DFT results

Calculations on Li2BaCaSb2 (P-3m1) with PET-OMat-S (machine-learned potential) yield a compression modulus of 33 GPa.
Calculations on Al2ScF9 (P-3m1) with SevenNet-l3i5 (machine-learned potential) yield a shear modulus (VRH average) of 59.63 GPa, an isotropic Young's modulus in the Voigt–Reuss–Hill (VRH) scheme of 151.6 GPa, a highest Γ-point phonon frequency of the simulation cell of 709.9 cm⁻¹, a mixing energy relative to AlF3 and ScF3 in the Pm-3m structure of 8.100 meV per atom, a VRH Poisson's ratio of 0.271 and a polycrystalline P-wave velocity of 8.302 km/s.
Calculations on LaLi2AgP2 (P-3m1) with DFT-PBEsol (remark: doubtful: the gap is so narrow that the bands may be inverted) yield a conduction-band effective mass of 0.09 m₀.
With SOGGA11, we obtain for PdV2SrSe8 (P-3) a theoretical minimum direct energy gap of 0.432 eV.
With DFT-r2SCAN, we obtain for Ba2STe (R-3m) a theoretical energy gap of 1.97 eV.
Calculations on Zn2Pb2S3Te (P3m1) with DFT-PBEsol (remark: doubtful: the gap is so narrow that the bands may be inverted) yield a conduction-band effective mass of 0.43 m₀.
With DFT-HSE06, we obtain for Cd5Mg2STe6 (R3m) (ε_biax = -1.2% in the (0001) plane) (remark: without LO-TO splitting) a maximum zone-center phonon frequency (no LO-TO splitting) of 363 cm⁻¹.
With DFT (LDA), we obtain for AgInGa (Ima2) a volume of 19.3 A^3/atom.
Calculations on HfTiCN (Pmma) with DFT-PBEsol yield an intrinsic resistivity at 300 K of 39.1 uOhm cm.
With PBEsol+D3(BJ), we obtain for wurtzite aluminum nitride (P6_3mc) (+1.5% shear deformation between [1-100] and [11-20]) a theoretical energy gap of 4.33 eV. Experimentally, unstrained AlN (wurtzite, P63mc) has a band gap of 6.2 eV (298 K).
With DFT-HSE06, we obtain for PdNiF6 (R-3) (+0.75% shear strain between [0001] and [11-20]) an average nearest-neighbor distance ⟨dNN⟩ of 1.916 Å, a shortest center-to-vertex distance in the Pd coordination polyhedron of 1.904 Å and a maximum first-shell Pd–neighbour separation r_max of 1.906 Å.
Calculations on NbTaSb2O10 (Amm2) with WC yield a heat of formation of -1.89 eV/atom.
Calculations on SnSiC (P-3m1) (at the lattice parameters of GeSiC) with HSE12s yield a density of states within about 0.2 eV of the Fermi energy of 0.057 states/eV per atom.
Calculations on SnGa2MgO6 (R3) with DFT-r2SCAN yield a conduction-band effective mass of 0.27 m₀.
Calculations on SrCa2SiCl2 (Immm) with r2SCAN+rVV10 (remark: without LO-TO splitting) yield a maximum zone-center phonon frequency (no LO-TO splitting) of 290 cm⁻¹.
With DFT-PBEsol, we obtain for Mg2Zn3CdSe4Te2 (P1) an average bond length from Cd to its 4 closest atoms of 2.672 Å.
Calculations on NaGeP (P3m1) with DFT (LDA) yield a compression modulus of 44 GPa.
Calculations on α-Zr (P63/mmc) (+4.5% shear strain between [11-20] and [0001]) with DFT-HSE06 yield a theoretical energy gap of 0.00 eV. Measurements on unstrained Zr (hexagonal, P63/mmc) find a band gap of 0 eV (a metal, no gap).
With WC, we obtain for Nb5Ir (Cmmm) (on the lattice of V5Ir) a density of states within about 0.2 eV of the Fermi energy of 0.601 states/eV per atom.
With DFT-PBEsol, we obtain for SiSn (Cm) (remark: without LO-TO splitting) a maximum zone-center phonon frequency (no LO-TO splitting) of 451 cm⁻¹.
Calculations on Ti2N (R-3m) (at 8 GPa) with DFT-r2SCAN yield a volume of 12.0 A^3/atom. Experiment gives Ti2N (I41/amd) at ambient pressure a volume of 12.58 Å³/atom (diffraction).
With optB86b-vdW, we obtain for Cd3CaO4 (Pm-3m) a density of states within about 0.2 eV of the Fermi energy of 0.112 states/eV per atom.
Calculations on InCu4Ca (F-43m) with DFT-HSE06 yield a lowest Γ-point phonon frequency excluding acoustic modes (imaginary reported as negative) of 100.3 cm⁻¹.
With SevenNet-l3i5 (machine-learned potential), we obtain for InSn3Au2 (P-6m2) (remark: without LO-TO splitting) a maximum zone-center phonon frequency (no LO-TO splitting) of 128 cm⁻¹.
Calculations on CdRb3H5 (I4/mcm) with MACE-MPA-0 (machine-learned potential) yield a volume of 21.8 A^3/atom.
Calculations on Na2CuBi (Cmcm) with PET-MAD-S 1.6 (machine-learned potential) yield a volume of 25.5 A^3/atom.
Calculations on 3C-silicon carbide (F-43m) (ε_biax = +1.5% in the (111) plane) with PET-OMat-S (machine-learned potential) yield an average lattice thermal conductivity at 300 K of 354.9 W/m-K, a lattice thermal conductivity perpendicular to the c axis at 300 K of 344.1 W/m-K, a c-axis lattice thermal conductivity at 300 K of 376.5 W/m-K and a κl,avg (300 K, no isotope scattering) of 404.1 W/m-K. In the lab, unstrained SiC (β (3C), F-43m) shows a thermal conductivity of 490 W/(m K) (single crystal, 300 K). In the lab, unstrained SiC (β (cubic, 3C), F-43m) shows a thermal conductivity of 5 W/(cm K). In the lab, unstrained SiC (β, F-43m) shows a thermal conductivity of 4.9 W/(cm K).
With r2SCAN-L, we obtain for W2V3 (I4/mmm) a theoretical energy gap of 0.00 eV.
Calculations on indium oxide (Pmma) with MACE-MPA-0 (machine-learned potential) yield a volume of 13.8 A^3/atom. Experiment gives In2O3 (R-3c) a volume of 12.61 Å³/atom (diffraction).
With mBJ, we obtain for Rb2SrMgBi2 (P-4m2) (remark: doubtful) a directional harmonic mean hole mass ⟨1/mh*⟩⁻¹ of 2.545 m₀.
With MACE-MPA-0+D3(BJ) (machine-learned potential), we obtain for SnZrHfBa3O9 (P3m1) a lowest Γ-point phonon frequency excluding acoustic modes (imaginary reported as negative) of 88.87 cm⁻¹.
Calculations on PtAl (Pmmn) with EAM (force field) (remark: doubtful: it relaxed to a cell whose proportions differ from the given one's by over 8%) yield a volume of 15.2 A^3/atom.